{"compound": "orthorhombic GeSe", "system": "2D slab, layer count 1", "lab value": "GeSe (Pnma): band gap = 1.26 eV (nanostructure, 4 layers, diffuse reflectance)", "method": "rev-vdW-DF2", "theoretical band gap [eV]": 1.13}
{"compound": "Ge4Te3Se", "system": "2D slab", "method": "HSE06@PBE", "theoretical band gap [eV]": 1.28}